DFT results

Mg2Ge3O8 (P4_332) / r²SCAN / volume: 10.8 Å³ per atom
mercury beryllium telluride Hg2BeTe3 (Cc) / r2SCAN+rVV10 / volume: 29.9 Å³ per atom
zirconium aluminum carbide Zr3Al4C6 (R-3m) / r²SCAN / volume: 12.2 Å³ per atom [observed: Zr3Al4C6 (R3m): volume 11.97 Å³/atom (diffraction)]
intermetallic HfPt4Zn3 (Pmma) / r²SCAN / volume: 15.2 Å³ per atom
Ge2Te3 (C2/m) / r2SCAN+rVV10 / volume: 35.3 Å³ per atom
marcasite ruthenium diphosphide / HSE / volume: 14.3 Å³ per atom [observed: volume 14.42 Å³/atom (diffraction)]
bismuth magnesium oxide BiMg2O4 (C2/m) / r²SCAN / volume: 12.8 Å³ per atom
actinium gallium oxide AcGaO3 (Pm-3m) / HSE / volume: 12.2 Å³ per atom
chromium iridium nitride Cr3IrN (Pm-3m) / r²SCAN / volume: 11.7 Å³ per atom
sodium lanthanum oxide Na3LaO3 (Pm-3m) / HSE / volume: 16.4 Å³ per atom
Bi4Sb3Te (Pm) / vdW-DF-cx / volume: 32.1 Å³ per atom
PbCuAsO4 (P2/c) / HSE06+D3 / volume: 15.9 Å³ per atom